{"formula": "M-type LuTaO4", "sg": "C2/c", "xc": "PET-OMat-S (machine-learned potential)", "cell volume per atom [Å3/atom]": 12, "measured": "LuTaO4 (P2/c): volume = 11.92 Å³/atom (diffraction)"}
{"formula": "trigonal Hf2RhCu3Al2", "sg": "P3m1", "xc": "BLYP", "remark": "doubtful: it includes the strain energy of another functional's geometry", "formation energy from the elements [eV atom⁻¹]": -0.5}
{"formula": "rhombohedral ZrTa2CrC4", "sg": "R3m", "xc": "r2SCAN", "cell volume per atom [Å3/atom]": 11}
{"formula": "trigonal Sn3Ge12C", "sg": "P3m1", "xc": "PBEsol", "formation energy from the elements [eV atom⁻¹]": 0.3}
{"formula": "hexagonal WSe2", "sg": "P-6m2", "case": "+3.6% [11-20]/[1-100] shear strain", "xc": "rev-vdW-DF2", "hole effective mass (harmonic mean over directions) [m_e]": 0.998, "E_strain [meV/atom]": 6.409, "tangential stress [GPa]": 2.679, "measured": "WSe2 (monolayer, P63/mmc): hole mass = 0.45 m_e (monolayer, temperature dependence of Shubnikov-de Haas oscillation amplitude)"}
{"formula": "monoclinic Tl2BiO5", "sg": "C2/c", "xc": "r2SCAN", "cell volume per atom [Å3/atom]": 15}
{"formula": "tetragonal HfTiSi", "sg": "P4/nmm", "xc": "HSE06", "bulk modulus B0 [GPa]": 124}
{"formula": "orthorhombic ZrCoGa2", "sg": "Cmcm", "xc": "vdW-DF2", "formation energy from the elements [eV atom⁻¹]": -0.3}
{"formula": "hexagonal LuNi5", "sg": "P6/mmm", "case": "+1% uniaxial deformation along [0001]", "xc": "PET-OMat-S (machine-learned potential)", "E_strain [meV/atom]": 1.002, "uniaxial stress (tension positive) [GPa]": 2.458}
{"formula": "rhombohedral Co4Cu", "sg": "R-3m", "xc": "EAM (force field)", "bulk modulus B0 [GPa]": 161}
{"formula": "tetragonal Al5PtPd2", "sg": "I4/mmm", "xc": "EAM (force field)", "remark": "without LO-TO splitting", "highest-frequency Γ mode without LO–TO splitting [cm^-1]": 300}
{"formula": "rhombohedral Li2RuBr6", "sg": "R-3", "xc": "r2SCAN+rVV10", "crystallographic density Dx [g/cc]": 4.507, "mean NN distance [Å]": 2.531, "length of lattice vector a [Å]": 6.495, "unit-cell parameter c [Å]": 17.98, "mean Li-site bond distance (CN = 6) [Å]": 2.667}
{"formula": "tetragonal In3AlAs2Sb2", "sg": "P-4m2", "xc": "MACE-MPA-0+D3(BJ) (machine-learned potential)", "formation energy from the elements [eV atom⁻¹]": -0.1}
{"formula": "trigonal NaCaLuF6", "sg": "P3", "xc": "PET-MAD-S 1.6 (machine-learned potential)", "remark": "without LO-TO splitting", "highest-frequency Γ mode without LO–TO splitting [cm^-1]": 435}
{"formula": "orthorhombic In2Al3As3Sb2", "sg": "Imm2", "case": "+1.5% equibiaxial strain in (001)", "xc": "PET-OMat-S (machine-learned potential)", "cell volume per atom [Å3/atom]": 29}
{"formula": "monoclinic PtGe7SeTe7", "sg": "Cm", "xc": "PET-OMat-S (machine-learned potential)", "remark": "without LO-TO splitting", "highest-frequency Γ mode without LO–TO splitting [cm^-1]": 179}
{"formula": "tetragonal Na2GaH5", "sg": "P4/mmm", "case": "using the Na2AlH5 cell parameters", "xc": "r2SCAN0", "calculated lowest direct bandgap [eV]": 2.711}
{"formula": "monoclinic C9H4ClN3S2", "sg": "P21/c", "xc": "LDA", "remark": "doubtful: it includes the strain energy of another functional's geometry", "formation energy from the elements [eV atom⁻¹]": 0.1}
{"formula": "rhombohedral Sn5GeN8", "sg": "R-3m", "xc": "PBEsol", "calculated band-gap energy [eV]": 0.4}
{"formula": "orthorhombic HfSe3", "sg": "Cmcm", "case": "+1% equibiaxial strain in (010)", "xc": "HSE06+D3", "calculated band-gap energy [eV]": 1.0, "measured": "unstrained HfSe3 (ZrSe3 type, P21/m): optical gap = 1.02 eV (diffuse reflectance spectroscopy)"}
{"formula": "tetragonal HfCrAl6", "sg": "P4/mmm", "case": "parallel spins", "xc": "r2SCAN", "electronic DOS in a window of about ±0.4 eV centered on the Fermi energy [states/eV per atom]": 0.322, "degree of spin polarisation around EF [%]": -22.27, "maximum spin magnetic moment on a single atom [Bohr magnetons]": 2.758}
{"formula": "Na2AgAuTe2", "sg": "Amm2", "xc": "r2SCAN", "electronic DOS in a window of about ±0.4 eV centered on the Fermi energy [states/eV per atom]": 0.041, "energy relative to the ordered P-6m2 structure [meV/atom]": 3.662}
{"formula": "tetragonal AgSO4", "sg": "I-4", "xc": "PBEsol+D3", "remark": "doubtful: a missing or small moment may come from starting with too little spin, or none", "electronic DOS in a window of about ±0.2 eV centered on the Fermi energy [states/eV per atom]": 0.611}
{"formula": "trigonal CoNi4Al5", "sg": "P3m1", "case": "-3.6% equibiaxial strain in (0001)", "xc": "PBEsol", "net magnetic moment μ [Bohr magnetons per atom]": 0.1}
{"formula": "tetragonal Li2MgCdSb2", "sg": "P-4m2", "case": "using the Li2MgCdBi2 cell parameters", "xc": "HSE06", "calculated lowest direct bandgap [eV]": 1.304, "hole effective mass (harmonic mean over directions) [m_e]": 0.189}
{"formula": "tetragonal CoPtPdNi5", "sg": "P4/mmm", "case": "-1% uniaxial deformation along [110]", "xc": "r2SCAN", "electronic DOS in a window of about ±0.2 eV centered on the Fermi energy [states/eV per atom]": 0.970, "degree of spin polarisation around EF [%]": -68.50, "maximum spin magnetic moment on a single atom [Bohr magnetons]": 2.079}
{"formula": "tetragonal Au2CdGeTe4", "sg": "I-42m", "xc": "HSE06", "electronic DOS in a window of about ±0.2 eV centered on the Fermi energy [states/eV per atom]": 0.018}
{"formula": "tetragonal TiMo4Ge3", "sg": "I4/mmm", "xc": "r2SCAN", "formation energy from the elements [eV atom⁻¹]": 0.0}
{"formula": "Eu2Zn7Al", "sg": "P-4m2", "xc": "HSE06", "cell volume per atom [Å3/atom]": 20}
{"formula": "rhombohedral CaTiF6", "sg": "R-3m", "xc": "WC", "cell volume per atom [Å3/atom]": 12}
{"formula": "monoclinic BaZrS4", "sg": "C2/c", "xc": "r2SCAN", "CBM effective mass [m_e]": 1.94}
{"formula": "trigonal HgZn5Te6", "sg": "P3m1", "xc": "r2SCAN", "CBM effective mass [m_e]": 0.09}